First-principles data

Formula; Space group; Case; Functional; Remark; Result; observed
Cu₂BeI₄; I4̄2m; -; rSCAN; doubtful: it includes the strain energy of another functional's geometry; enthalpy of formation -0.53 eV atom⁻¹; -
Ni₆PdCo₂Fe₃; Pmm2; -; EAM (force field); -; incompressibility 154 GPa; -
CrCaO₂; P4/mmm; -; DFT (PBEsol); not the ground state; "N(E) within ~0.2 eV of E_F 0.786 states/eV per atom; avg. Fermi velocity v_F 2.246 10⁵ m/s; maximum site-projected spin moment 2.364 μB"; -
In₂Ni₃Se₂; R3̄m; -; DFT (PBEsol); -; enthalpy of formation -0.35 eV atom⁻¹; -
cesium silver bismuth chloride double perovskite; -; -; evGW@r²SCAN; -; computed band-gap energy 4.06 eV; optical gap 2.61 eV (UV-vis absorption)
L21 GaCo₂Fe; -; under biaxial strain of -0.8% in the (001) plane; r2SCAN meta-GGA; -; cell volume per atom 11.3 A^3/atom; unstrained GaCo2Fe (Fm-3m): volume 11.80 Å³/atom (diffraction)
ZrPoTe; P6₃mc; -; TM; -; "reflectance (589 nm) 28.76 %; refractive index at 589 nm 2.595; k (589 nm) 1.284; refractive index at 193 nm 1.660; k (193 nm) 1.647"; -
Pb₄STe₃; P4/mmm; +1% [001] uniaxial strain; HSE06 hybrid DFT; -; "computed minimum vertical band gap 0.584 eV; total energy per atom referenced to zero strain 1.139 meV/atom; σ (uniaxial, tension positive) 1.083 GPa"; -
HfPbO4; Cmmm; -; HSE06 hybrid DFT; -; computed band-gap energy 2.63 eV; -
C₄H₆N₂Te₃; P2₁/c; -; r²SCAN+D4; doubtful: it includes the strain energy of another functional's geometry; enthalpy of formation 0.20 eV atom⁻¹; -
Al₂NiCuRh₂; Fmm2; -; r2SCAN meta-GGA; -; cell volume per atom 15.3 A^3/atom; -
NiPtAg12; P-1; -; DFT (PBEsol); without LO-TO splitting; highest phonon wavenumber at q = 0 (without LO–TO splitting) 194 cm^-1; -
Cu₂USi₂; P4/nmm; under biaxial strain of +1% in the (100) plane; DFT (PBEsol); -; magnetic moment 0.44 μB/atom; unstrained Cu2USi2 (I4/mmm): saturation moment per atom 0.31 μB (single crystal, 4.2 K, magnetisation)
TiCr₂NiSe₆; R3; -; PET-OMat-S (machine-learned potential); -; "elastic tensor component C44 44.27 GPa; Poisson's ratio ν_H in the Hill approximation 0.306; longitudinal wave velocity of the polycrystalline aggregate 4.436 km s⁻¹; transverse elastic wave velocity in the polycrystal 2.343 km s⁻¹; elastic-constant Debye temperature T_D 289.4 K"; -
CrTi₆Sb₂; Amm2; -2% [001] uniaxial strain; MACE-MPA-0 (machine-learned potential); doubtful: it relaxed to a cell whose proportions differ from the given one's by over 8%; cell volume per atom 17.5 A^3/atom; -
InScY₂N₄; I4̄m2; -; r2SCAN meta-GGA; -; cell volume per atom 13.4 A^3/atom; -
Cd3BeSe4; R3m; -; DFT (PBEsol); -; "elastic tensor component C13 40.89 GPa; elastic tensor component C33 107.9 GPa; elastic tensor component C44 15.39 GPa; Poisson's ratio ν_H in the Hill approximation 0.361; longitudinal wave velocity of the polycrystalline aggregate 3.767 km s⁻¹; transverse elastic wave velocity in the polycrystal 1.759 km s⁻¹"; -
Sr2SnO4; Fddd; -; AM05; doubtful: it includes the strain energy of another functional's geometry; enthalpy of formation -2.30 eV atom⁻¹; -
In2O3; Pnma; -; HSE06 hybrid DFT; -; computed band-gap energy 1.68 eV; In2O3 (Ia-3): band gap 2.6 eV (298 K, indirect)
Mn₂CaO₈; P3̄m1; -; r²SCAN+D3(BJ); -; cell volume per atom 14.2 A^3/atom; -
La6Sn3Se2; I4/mmm; -; r2SCAN meta-GGA; -; "crystal density 5.574 g/cm³; nearest-neighbor distance averaged over all atoms 2.962 Å; unit-cell edge length a 5.453 Å; lattice parameter c 27.00 Å; average nearest-neighbor distance at the 5-coordinate Se site 2.844 Å"; -
Ga₃Fe₂; P3̄m1; -; r2SCAN meta-GGA; -; computed band-gap energy 0.00 eV; -
GaAl₅NP₃As₂; Pm; -; r2SCAN meta-GGA; -; cell volume per atom 19.2 A^3/atom; -
Al₇Cu₆Co; P2/m; under biaxial strain of +1.5% in the (001) plane; DFT (PBEsol); -; average in-plane stress (σ_xx + σ_yy)/2 (tensile > 0) 1.567 GPa; -
CdPbSeTe; P4/nmm; -; HSE12s; -; computed band-gap energy 0.54 eV; -
TiNiScSi₂; C2/m; -; PET-OMat-S (machine-learned potential); -; "Voigt–Reuss–Hill shear modulus 75.51 GPa; Hill Young's modulus E_H 190.9 GPa; Poisson's ratio ν_H in the Hill approximation 0.264; longitudinal wave velocity of the polycrystalline aggregate 7.173 km s⁻¹; transverse elastic wave velocity in the polycrystal 4.062 km s⁻¹; elastic-constant Debye temperature T_D 544.5 K"; -
FeLiNa₂H₆; P3̄m1; uud state; PBEsol+SOC; -; magnetic moment 0.03 μB/atom; -
Al₂PtHf₆; P6̄2m; +0.8% [11̄00] uniaxial strain; DFT (PBEsol); -; cell volume per atom 19.7 A^3/atom; -
Al₂Mo₂C; P6₃/mmc; -; DFT-LDA; -; N(E) within ~0.2 eV of E_F 0.393 states/eV per atom; -
BiRuF6; R-3; -; r2SCAN meta-GGA; doubtful; computed band-gap energy 0.00 eV; -
C10H4Cl2N2S; P-1; at 1.5 GPa; B1WC; -; computed band-gap energy 2.32 eV; -
cubic barium zirconate; -; -; HISS; -; computed band-gap energy 5.50 eV; band gap 4.93 eV (powder, diffuse reflectance)